[PBEsol on HSE06 bands+SOC] Mg2STe [P-4m2]: 300 K electron mobility averaged over x, y and z = 215.4 cm² V⁻¹ s⁻¹, in-plane (basal) electron mobility at room temperature = 200.1 cm² V⁻¹ s⁻¹, μe,∥c (300 K) = 246.2 cm² V⁻¹ s⁻¹, Tr(μh)/3 at room temperature = 41.58 cm² V⁻¹ s⁻¹, basal-plane hole mobility at room temperature = 54.38 cm² V⁻¹ s⁻¹, out-of-plane (c-axis) hole mobility at room temperature = 15.97 cm² V⁻¹ s⁻¹
[PBEsol on HSE06 bands+SOC] zinc-blende Si0.5Ge0.5, (001) in-plane biaxial strain of +0.5%: 300 K electron mobility averaged over x, y and z = 1358 cm² V⁻¹ s⁻¹, 300 K electron mobility averaged within the strain plane = 1875 cm² V⁻¹ s⁻¹, electron mobility perpendicular to the strained plane at room temperature = 324.7 cm² V⁻¹ s⁻¹, Tr(μh)/3 at room temperature = 2110 cm² V⁻¹ s⁻¹, 300 K average hole mobility in the plane of the applied strain = 1962 cm² V⁻¹ s⁻¹, mobility of holes along the normal to the strained plane at room temperature = 2407 cm² V⁻¹ s⁻¹
[PBEsol on HSE06 bands+SOC] rutile germanium(IV) oxide, (001) in-plane biaxial strain of +3%: 300 K electron mobility averaged over x, y and z = 285.4 cm² V⁻¹ s⁻¹, 300 K electron mobility averaged within the strain plane = 255.4 cm² V⁻¹ s⁻¹, electron mobility perpendicular to the strained plane at room temperature = 345.6 cm² V⁻¹ s⁻¹
[PBEsol on HSE06 bands+SOC] ordered Mg0.5Zn0.5O [P3m1, No. 156], (0001) in-plane biaxial strain of -0.75%: 300 K electron mobility averaged over x, y and z = 184.0 cm² V⁻¹ s⁻¹, 300 K electron mobility averaged within the strain plane = 203.2 cm² V⁻¹ s⁻¹, electron mobility perpendicular to the strained plane at room temperature = 145.6 cm² V⁻¹ s⁻¹
[PBEsol on HSE06 bands+SOC] zinc-blende boron monophosphide [F-43m, No. 216], pressurized to 20 GPa: 300 K electron mobility averaged over x, y and z = 1093 cm² V⁻¹ s⁻¹, Tr(μh)/3 at room temperature = 839.6 cm² V⁻¹ s⁻¹ [experimental value: BP (F-43m) at ambient pressure: electron mobility = 40 cm²/(V s) (300 K); BP (sphalerite, F-43m) at ambient pressure: hole mobility = 70 cm²/(V s) (300 K, low-temperature form)]
[PBEsol on HSE06 bands+SOC] cubic aluminium arsenide, under uniaxial strain of +4.5% in the [001] direction: 300 K electron mobility averaged over x, y and z = 453.7 cm² V⁻¹ s⁻¹, μn (∥ stress, 300 K) = 577.0 cm² V⁻¹ s⁻¹, mean electron mobility transverse to the applied stress at room temperature = 392.0 cm² V⁻¹ s⁻¹, Tr(μh)/3 at room temperature = 341.8 cm² V⁻¹ s⁻¹, hole mobility parallel to the applied stress at room temperature = 241.8 cm² V⁻¹ s⁻¹, mean transverse hole mobility μh (⊥ loading axis, T = 300 K) = 391.8 cm² V⁻¹ s⁻¹ [experimental value: AlAs (F-43m): electron mobility = 280 cm²/(V s) (300 K, weak doping limit); unstrained AlAs (F-43m): hole mobility = 100 cm²/(V s) (approximate)]
[PBEsol on HSE06 bands+SOC] GaSrGeH [P3m1, No. 156], (0001) in-plane biaxial strain of +1.5%: 300 K electron mobility averaged over x, y and z = 205.3 cm² V⁻¹ s⁻¹, 300 K electron mobility averaged within the strain plane = 281.7 cm² V⁻¹ s⁻¹, electron mobility perpendicular to the strained plane at room temperature = 52.45 cm² V⁻¹ s⁻¹, Tr(μh)/3 at room temperature = 395.9 cm² V⁻¹ s⁻¹, 300 K average hole mobility in the plane of the applied strain = 439.7 cm² V⁻¹ s⁻¹, mobility of holes along the normal to the strained plane at room temperature = 308.3 cm² V⁻¹ s⁻¹
[PBEsol on HSE06 bands+SOC] hexagonal zinc monosulfide: 300 K electron mobility averaged over x, y and z = 455.9 cm² V⁻¹ s⁻¹, in-plane (basal) electron mobility at room temperature = 449.2 cm² V⁻¹ s⁻¹, μe,∥c (300 K) = 469.5 cm² V⁻¹ s⁻¹, μn (∥ stress, 300 K) = 469.5 cm² V⁻¹ s⁻¹, mean electron mobility transverse to the applied stress at room temperature = 449.2 cm² V⁻¹ s⁻¹, Tr(μh)/3 at room temperature = 40.90 cm² V⁻¹ s⁻¹ [experimental value: ZnS (F-43m): electron mobility = 110 cm²/(V s) (295 K); ZnS (wurtzite, P63mc): electron mobility = 165 cm²/(V s) (along c, drift mobility); ZnS (α, wurtzite, P63mc): electron mobility = 165 cm²/(V s) (in the basal plane); ZnS (β, zincblende, F-43m): hole mobility = 10 cm²/(V s)]
[PBEsol on HSE06 bands+SOC] beta-dimagnesium silicide, under uniaxial strain of -3% in the [001] direction: 300 K electron mobility averaged over x, y and z = 588.6 cm² V⁻¹ s⁻¹, μn (∥ stress, 300 K) = 375.2 cm² V⁻¹ s⁻¹, mean electron mobility transverse to the applied stress at room temperature = 695.3 cm² V⁻¹ s⁻¹, Tr(μh)/3 at room temperature = 253.3 cm² V⁻¹ s⁻¹, hole mobility parallel to the applied stress at room temperature = 291.6 cm² V⁻¹ s⁻¹, mean transverse hole mobility μh (⊥ loading axis, T = 300 K) = 234.2 cm² V⁻¹ s⁻¹ [experimental value: unstrained Mg2Si (antifluorite, Fm-3m): electron mobility = 400 cm²/(V s), hole mobility = 70 cm²/(V s) (298 K)]
[PBEsol on HSE06 bands+SOC] AlBP2 [P3m1], -1.5% uniaxial strain along [1-100]: 300 K electron mobility averaged over x, y and z = 880.3 cm² V⁻¹ s⁻¹, μn (∥ stress, 300 K) = 474.6 cm² V⁻¹ s⁻¹, mean electron mobility transverse to the applied stress at room temperature = 1083 cm² V⁻¹ s⁻¹, Tr(μh)/3 at room temperature = 405.5 cm² V⁻¹ s⁻¹, hole mobility parallel to the applied stress at room temperature = 775.7 cm² V⁻¹ s⁻¹, mean transverse hole mobility μh (⊥ loading axis, T = 300 K) = 220.5 cm² V⁻¹ s⁻¹
[PBEsol on HSE06 bands+SOC] 2H-stannic sulfide, (0001) in-plane biaxial strain of +0.5%: 300 K electron mobility averaged over x, y and z = 74.00 cm² V⁻¹ s⁻¹, 300 K electron mobility averaged within the strain plane = 77.81 cm² V⁻¹ s⁻¹, electron mobility perpendicular to the strained plane at room temperature = 66.37 cm² V⁻¹ s⁻¹, Tr(μh)/3 at room temperature = 18.07 cm² V⁻¹ s⁻¹, 300 K average hole mobility in the plane of the applied strain = 5.891 cm² V⁻¹ s⁻¹, mobility of holes along the normal to the strained plane at room temperature = 42.42 cm² V⁻¹ s⁻¹ [experimental value: SnS2 (P-3m1): electron mobility = 18 cm²/(V s) (Hall mobility, n-type)]
[PBEsol on HSE06 bands+SOC] rock-salt cadmium monosulfide: 300 K electron mobility averaged over x, y and z = 198.9 cm² V⁻¹ s⁻¹ [experimental value: CdS (P63mc): electron mobility = 0.035 m²/(V s)]
[PBEsol on HSE06 bands+SOC] cubic gallium monophosphide, (001) in-plane biaxial strain of +1.5%: 300 K electron mobility averaged over x, y and z = 465.6 cm² V⁻¹ s⁻¹, 300 K electron mobility averaged within the strain plane = 619.8 cm² V⁻¹ s⁻¹, electron mobility perpendicular to the strained plane at room temperature = 157.2 cm² V⁻¹ s⁻¹, Tr(μh)/3 at room temperature = 470.0 cm² V⁻¹ s⁻¹, 300 K average hole mobility in the plane of the applied strain = 394.9 cm² V⁻¹ s⁻¹, mobility of holes along the normal to the strained plane at room temperature = 620.2 cm² V⁻¹ s⁻¹ [experimental value: unstrained GaP (F-43m): electron mobility = 0.019 m²/(V s) (293 K), hole mobility = 150 cm²/(V s) (298 K)]
[PBEsol on HSE06 bands+SOC] wurtzite aluminium nitride [P63mc, No. 186], pressurized to 3 GPa: 300 K electron mobility averaged over x, y and z = 739.2 cm² V⁻¹ s⁻¹, in-plane (basal) electron mobility at room temperature = 860.9 cm² V⁻¹ s⁻¹, μe,∥c (300 K) = 496.0 cm² V⁻¹ s⁻¹, Tr(μh)/3 at room temperature = 67.09 cm² V⁻¹ s⁻¹, basal-plane hole mobility at room temperature = 26.64 cm² V⁻¹ s⁻¹, out-of-plane (c-axis) hole mobility at room temperature = 148.0 cm² V⁻¹ s⁻¹ [experimental value: AlN (P63mc) at ambient pressure: electron mobility = 426 cm²/(V s), hole mobility = 14 cm²/(V s) (298 K); AlN (wurtzite, P63mc) at ambient pressure: hole mobility = 14 cm²/(V s) (highest value)]
[PBEsol on HSE06 bands+SOC] zinc-blende ZnSe: 300 K electron mobility averaged over x, y and z = 796.7 cm² V⁻¹ s⁻¹, 300 K electron mobility averaged within the strain plane = 796.7 cm² V⁻¹ s⁻¹, electron mobility perpendicular to the strained plane at room temperature = 796.7 cm² V⁻¹ s⁻¹, Tr(μh)/3 at room temperature = 76.83 cm² V⁻¹ s⁻¹, 300 K average hole mobility in the plane of the applied strain = 76.83 cm² V⁻¹ s⁻¹, mobility of holes along the normal to the strained plane at room temperature = 76.83 cm² V⁻¹ s⁻¹ [experimental value: electron mobility = 0.054 m²/(V s), or 540 cm²/(V s) (300 K, Hall mobility, highest value), hole mobility = 28 cm²/(V s) (300 K, undoped)]
[PBEsol on HSE06 bands+SOC] ordered Sc0.5Al0.5N [P3m1, No. 156], (0001) in-plane biaxial strain of -1.5%: 300 K electron mobility averaged over x, y and z = 45.54 cm² V⁻¹ s⁻¹, 300 K electron mobility averaged within the strain plane = 67.76 cm² V⁻¹ s⁻¹, electron mobility perpendicular to the strained plane at room temperature = 1.090 cm² V⁻¹ s⁻¹
[PBEsol on HSE06 bands+SOC] ZnBeS2 [P-4m2, No. 115] (remark: doubtful): 300 K electron mobility averaged over x, y and z = 151.1 cm² V⁻¹ s⁻¹, in-plane (basal) electron mobility at room temperature = 121.1 cm² V⁻¹ s⁻¹, μe,∥c (300 K) = 211.0 cm² V⁻¹ s⁻¹, μn (∥ stress, 300 K) = 121.1 cm² V⁻¹ s⁻¹, mean electron mobility transverse to the applied stress at room temperature = 166.1 cm² V⁻¹ s⁻¹, Tr(μh)/3 at room temperature = 87.89 cm² V⁻¹ s⁻¹
[PBEsol on HSE06 bands+SOC] caesium auride [Pm-3m, No. 221]: 300 K electron mobility averaged over x, y and z = 163.5 cm² V⁻¹ s⁻¹, Tr(μh)/3 at room temperature = 380.5 cm² V⁻¹ s⁻¹
[PBEsol on HSE06 bands+SOC] rhombohedral tetraaluminium tricarbide [R-3m, No. 166], pressurized to 12 GPa: 300 K electron mobility averaged over x, y and z = 304.1 cm² V⁻¹ s⁻¹, in-plane (basal) electron mobility at room temperature = 374.3 cm² V⁻¹ s⁻¹, μe,∥c (300 K) = 163.6 cm² V⁻¹ s⁻¹, Tr(μh)/3 at room temperature = 21.18 cm² V⁻¹ s⁻¹, basal-plane hole mobility at room temperature = 26.75 cm² V⁻¹ s⁻¹
[PBEsol on HSE06 bands+SOC] Mg2SrN2 [P-3m1, No. 164], (0001) in-plane biaxial strain of +1.6%: 300 K electron mobility averaged over x, y and z = 323.3 cm² V⁻¹ s⁻¹, 300 K electron mobility averaged within the strain plane = 302.4 cm² V⁻¹ s⁻¹, electron mobility perpendicular to the strained plane at room temperature = 365.0 cm² V⁻¹ s⁻¹
[PBEsol on HSE06 bands+SOC] orthorhombic silicon(IV) sulfide, under uniaxial strain of +1.2% in the [100] direction: 300 K electron mobility averaged over x, y and z = 67.88 cm² V⁻¹ s⁻¹, μn (∥ stress, 300 K) = 81.85 cm² V⁻¹ s⁻¹, mean electron mobility transverse to the applied stress at room temperature = 60.90 cm² V⁻¹ s⁻¹, Tr(μh)/3 at room temperature = 27.47 cm² V⁻¹ s⁻¹, hole mobility parallel to the applied stress at room temperature = 36.27 cm² V⁻¹ s⁻¹, mean transverse hole mobility μh (⊥ loading axis, T = 300 K) = 23.07 cm² V⁻¹ s⁻¹
[PBEsol on HSE06 bands+SOC] zinc telluride [F-43m, No. 216], (110) in-plane biaxial strain of -0.5%: 300 K electron mobility averaged over x, y and z = 1450 cm² V⁻¹ s⁻¹, 300 K electron mobility averaged within the strain plane = 1440 cm² V⁻¹ s⁻¹, electron mobility perpendicular to the strained plane at room temperature = 1469 cm² V⁻¹ s⁻¹, Tr(μh)/3 at room temperature = 190.4 cm² V⁻¹ s⁻¹, 300 K average hole mobility in the plane of the applied strain = 218.3 cm² V⁻¹ s⁻¹, mobility of holes along the normal to the strained plane at room temperature = 134.5 cm² V⁻¹ s⁻¹ [experimental value: unstrained ZnTe (F-43m): hole mobility = 100 cm²/(V s) (298 K); unstrained ZnTe (zincblende, F-43m): electron mobility = 340 cm²/(V s) (300 K, intrinsic)]
[PBEsol on HSE06 bands+SOC] rutile SnO2 [P42/mnm], -2.4% biaxial strain in the (001) plane: 300 K electron mobility averaged over x, y and z = 312.2 cm² V⁻¹ s⁻¹, 300 K electron mobility averaged within the strain plane = 267.5 cm² V⁻¹ s⁻¹, electron mobility perpendicular to the strained plane at room temperature = 401.5 cm² V⁻¹ s⁻¹ [experimental value: SnO2 (rutile, P42/mnm): electron mobility = 240 cm²/(V s) (highest reported, undoped)]
[PBEsol on HSE06 bands+SOC] zincite (zinc monoxide), (0001) in-plane biaxial strain of -1%: 300 K electron mobility averaged over x, y and z = 311.3 cm² V⁻¹ s⁻¹, 300 K electron mobility averaged within the strain plane = 327.4 cm² V⁻¹ s⁻¹, electron mobility perpendicular to the strained plane at room temperature = 279.1 cm² V⁻¹ s⁻¹ [experimental value: unstrained ZnO (wurtzite, P63mc): electron mobility = 200 cm²/(V s) (bulk)]